DFT results

Q: What does rev-vdW-DF2 give for Ge4SSeTe2 (R3m, No. 160) (remark: without LO-TO splitting)?
A: The top zone-centre optical mode is 224 1/cm.

Task: estimate the r²SCAN result for LaZnAs (P63/mmc, No. 194) (remark: without LO-TO splitting).
Answer: top zone-centre optical mode 240 1/cm

Task: estimate the HSE12s result for In2Al2P3As (P-4m2, No. 115) (remark: without LO-TO splitting).
Answer: top zone-centre optical mode 430 1/cm

Q: What does r²SCAN give for V2Tl (I4/mmm, No. 139) (lattice parameters set to Nb2Tl values) (remark: without LO-TO splitting)?
A: The top zone-centre optical mode is 226 1/cm.

Task: estimate the GGA-PBEsol result for PdPt3S4 (C2/m, No. 12) (remark: without LO-TO splitting).
Answer: top zone-centre optical mode 376 1/cm

Q: What does HSE give for CrB-type NbB (Cmcm, No. 63) (remark: without LO-TO splitting)?
A: The top zone-centre optical mode is 608 1/cm.

Q: What does SG4 give for CsYBiH (P3m1) (on the lattice of CsInBiH) (remark: without LO-TO splitting)?
A: The top zone-centre optical mode is 1280 1/cm.

Task: estimate the r²SCAN result for Sn2Pb3Se2Te3 (R3m, No. 160) (remark: without LO-TO splitting).
Answer: top zone-centre optical mode 141 1/cm

Q: What does GGA-PBEsol give for Hg6S5Se (C2/m, No. 12) (remark: without LO-TO splitting)?
A: The top zone-centre optical mode is 230 1/cm.

Q: What does HSE give for MgCdZn5O7 (R3m, No. 160) (remark: without LO-TO splitting)?
A: The top zone-centre optical mode is 656 1/cm.

Q: What does PET-OMat-S (machine-learned potential) give for SrS3 (P-421m, No. 113) (remark: without LO-TO splitting)?
A: The top zone-centre optical mode is 448 1/cm.

Q: What does r²SCAN give for half-Heusler MgPtSb (F-43m, No. 216) (+1% biaxial strain in (110), no Poisson relaxation) (remark: without LO-TO splitting)?
A: The top zone-centre optical mode is 232 1/cm.

Task: estimate the PET-OMat-S+D3(BJ) (machine-learned potential) result for CdHgZn4S6 (P3m1, No. 156) (remark: without LO-TO splitting).
Answer: top zone-centre optical mode 338 1/cm

Task: estimate the PET-OMAD-S (machine-learned potential) result for SrPdSb (P-6m2, No. 187) (uniaxially strained by +3% along [1-100]) (remark: without LO-TO splitting).
Answer: top zone-centre optical mode 188 1/cm

Task: estimate the GGA-PBEsol result for Li10N3Br (P-6m2) (-1% biaxial strain in the (0001) plane) (remark: without LO-TO splitting).
Answer: top zone-centre optical mode 701 1/cm

Q: What does DFT-LDA give for BaLa (P-6m2) (remark: without LO-TO splitting)?
A: The top zone-centre optical mode is 80 1/cm.

Q: What does PET-MAD-S 1.6 (machine-learned potential) give for Cu2SnS2Se (Imm2) (remark: without LO-TO splitting)?
A: The top zone-centre optical mode is 334 1/cm.

Q: What does MACE-MPA-0 (machine-learned potential) give for Au7Co (Fm-3m, No. 225) (remark: not the ground state; without LO-TO splitting)?
A: The top zone-centre optical mode is 150 1/cm.

Q: What does SevenNet-l3i5 (machine-learned potential) give for B2NP (R3m) (+1.5% biaxial strain in the (0001) plane) (remark: without LO-TO splitting)?
A: The top zone-centre optical mode is 1056 1/cm.

Q: What does r²SCAN give for Sr6Cu2AuBi3 (Immm, No. 71) (lattice parameters set to Ca6Cu2AuBi3 values) (remark: without LO-TO splitting)?
A: The top zone-centre optical mode is 164 1/cm.

Task: estimate the GGA-PBEsol result for ScInN2 (Pmn21, No. 31) (remark: without LO-TO splitting).
Answer: top zone-centre optical mode 619 1/cm

Q: What does DFT-LDA give for TiNH (F-43m, No. 216) (remark: doubtful: the cell's symmetry or starting geometry may have kept it from a lower structure; without LO-TO splitting)?
A: The top zone-centre optical mode is 1111 1/cm.

Task: estimate the SevenNet-l3i5 (machine-learned potential) result for LaSc4 (I4/mmm, No. 139) (uniaxially strained by +2.4% along [001]) (remark: without LO-TO splitting).
Answer: top zone-centre optical mode 169 1/cm

Task: estimate the MACE-MPA-0 (machine-learned potential) result for SrZrCo2 (P4/mmm) (remark: without LO-TO splitting).
Answer: top zone-centre optical mode 167 1/cm

Q: What does PBE0 give for CsBrCl2 (R-3m) (remark: without LO-TO splitting)?
A: The top zone-centre optical mode is 281 1/cm.

Task: estimate the rVV10 result for N3SO2F (Cc, No. 9) (under 1 GPa) (remark: without LO-TO splitting).
Answer: top zone-centre optical mode 2171 1/cm

Task: estimate the SevenNet-l3i5 (machine-learned potential) result for Lu2C3N6 (R-3c, No. 167) (lattice parameters set to Sc2C3N6 values) (remark: without LO-TO splitting).
Answer: top zone-centre optical mode 2394 1/cm
When unstrained Lu2C3N6 (R-3c) is measured, the highest zone-centre phonon is 2080 cm⁻¹ (infrared).

Q: What does PET-OMAD-S+D3(BJ) (machine-learned potential) give for In5PAs4 (R3m, No. 160) (remark: without LO-TO splitting)?
A: The top zone-centre optical mode is 322 1/cm.

Q: What does r2SCAN+D3(BJ)-ATM give for Na2ZrF6 (P-62m, No. 189) (remark: without LO-TO splitting)?
A: The top zone-centre optical mode is 514 1/cm.

Q: What does PET-OMAD-S+D3(BJ) (machine-learned potential) give for CsRbCaH4 (I4mm, No. 107) (remark: without LO-TO splitting)?
A: The top zone-centre optical mode is 1215 1/cm.

Q: What does r²SCAN give for Na2KPdCl5F (Cm, No. 8) (remark: without LO-TO splitting)?
A: The top zone-centre optical mode is 441 1/cm.

Task: estimate the r²SCAN result for Hf2ScN (P63/mmc, No. 194) (uniaxially strained by +2.4% along [11-20]) (remark: without LO-TO splitting).
Answer: top zone-centre optical mode 490 1/cm